Simulation summary

Task: estimate the HSE06 result for ScAl3P4S12Se4 [P1].
Answer: calculated band gap 2.75 eV

Q: What does HSE06 give for Cu2Se3Si [Cc]?
A: The calculated band gap is 1.37 eV.

Task: estimate the HSEsol result for InY2Zn2 [P4/mbm].
Answer: calculated band gap 0.00 eV

Task: estimate the DD-RSH-CAM result for C8H18N2Te4 [C2/m] (under an applied pressure of 2 GPa).
Answer: calculated band gap 1.13 eV

Task: estimate the HSE06 result for Cd2Mg2Se5Sn [I4mm].
Answer: calculated band gap 0.00 eV

Q: What does HSE06 give for BeZn2Se2Te [P3m1] (+2.25% biaxial strain in the (10-10) plane)?
A: The calculated band gap is 1.35 eV.

Task: estimate the PBE0 result for S3SeTe2Zn6 [Cm].
Answer: calculated band gap 2.30 eV

Q: What does HSEsol+SOC give for InRu4Zr5 [P4/mmm]?
A: The calculated band gap is 0.00 eV.

Task: estimate the r2SCAN+rVV10 result for Se2Te4W3 [P-6m2] (+1% isotropic strain within the (0001) plane).
Answer: calculated band gap 0.35 eV

Task: estimate the HSE12s result for AlInPSb [P21/m] (+2% isotropic strain within the (001) plane).
Answer: calculated band gap 0.00 eV

Q: What does HSE06 give for Co3Ni4Pt3 [P3m1] (same cell size and shape as Fe3Co3Ni4)?
A: The calculated band gap is 0.00 eV.

Q: What does PBEsol give for TaMnIr2 [P4/mmm] (spins parallel)?
A: The calculated band gap is 0.00 eV.

Task: estimate the WC result for CrSi2 [P4/mmm] (remark: not the ground state).
Answer: calculated band gap 0.00 eV
As measured, CrSi2 (P6222) has a band gap of 0.35 eV.

Q: What does HSE06 give for CGe13Si2 [P3m1] (-1% isotropic strain within the (0001) plane)?
A: The calculated band gap is 0.00 eV.

Q: What does B3PW91 give for TiPt2S6 [R-3] (at 3 GPa)?
A: The calculated band gap is 1.60 eV.

Q: What does HSE06 give for Ca2PdCuP2 [P-6m2] (-1% biaxial strain in the (0001) plane)?
A: The calculated band gap is 0.00 eV.